Computed values

[hybrid DFT (HSE06)] Li8GeO6 (space group R-3): calculated min. direct gap = 6.23 eV, mass per unit volume = 3.13 g/cm3, signed distance to the hull of all other phases (positive above) = 69 meV atom⁻¹
[r²SCAN+rVV10] Cs2SbBr4 (space group I4/mmm): width of the transparency window above the lowest plasmon = 2.05 eV, hyperbolic bandwidth = 2.06 eV, chroma √(a*² + b*²) = 76, perceptual lightness L* = 75, a* value = 1, CIELAB yellow-blue coordinate b* = 76
[r²SCAN+rVV10] K2GeH6 (space group Fm-3m): net magnetization = 0.00 μB per atom
[vdW-DF3-opt2] LiW2N4H3 (space group R3m): mass per unit volume = 8.23 g/cm3, signed distance to the hull of all other phases (positive above) = 26 meV atom⁻¹
[hybrid DFT (HSE06)] Sb2O3 (space group R32): calculated E_g = 3.50 eV; vs experiment: Sb2O3 (senarmontite, Fd-3m): band gap 4.2 eV
[DFT (r2SCAN)] Ba2N (space group R-3m): ρ(300 K) = 71.8 uOhm cm; vs experiment: resistivity 160 μΩ cm (293 K, ideal resistivity)
[PET-OMat, quasi-harmonic to first order (on a structure that the potential relaxed and DFT didn't)] YbAgAs (space group P-62m): thermodynamic Grüneisen parameter at 300 K computed with a machine-learned interatomic potential = 2.32
[r²SCAN+rVV10] K3AgCl4 (space group R3m): net magnetization = 0.00 μB per atom
[DFT (r2SCAN)] Bi2HgSnF5 (space group P-1): mass per unit volume = 7.48 g/cm3, signed distance to the hull of all other phases (positive above) = 94 meV atom⁻¹, cohesive energy E_c = 3.28 eV/atom, N(E_F) = 0.03 per eV per atom
[r²SCAN, averaged at 300 K] AgBiSCl2 (space group Cmcm): average effective mass of holes = 1.13 mₑ
[DFT (r2SCAN)] Sr3In2 (space group I4/mmm): net magnetization = 0.00 μB per atom
[DFT (r2SCAN)] Co3Ge4 (space group I4_122): root-mean-square Fermi speed ⟨v_F²⟩^(1/2) = 3.66 10⁵ m/s
[r²SCAN+rVV10] Rb2PdI6 (space group C2/m): average volume per atom = 42.8 A^3/atom; vs experiment: Rb2PdI6 (Fm-3m): volume 38.87 Å³/atom (diffraction)
[hybrid DFT (HSE06)] kesterite Cu2ZnSiTe4: average volume per atom = 26.9 A^3/atom
[DFT (r2SCAN)] alpha-B2O3 (space group P3_121): mass per unit volume = 2.53 g/cm3, signed distance to the hull of all other phases (positive above) = -1925 meV atom⁻¹, cohesive energy E_c = 6.72 eV/atom; vs experiment: density 2.56 g/cm³ (B2O3-I (hexagonal)), cohesive energy 6.4718 eV per atom (hexagonal, 0 K)
[r²SCAN+rVV10] Tb2GeTe (space group R-3m): mass per unit volume = 7.81 g/cm3, signed distance to the hull of all other phases (positive above) = -28 meV atom⁻¹, N(E_F) = 0.11 per eV per atom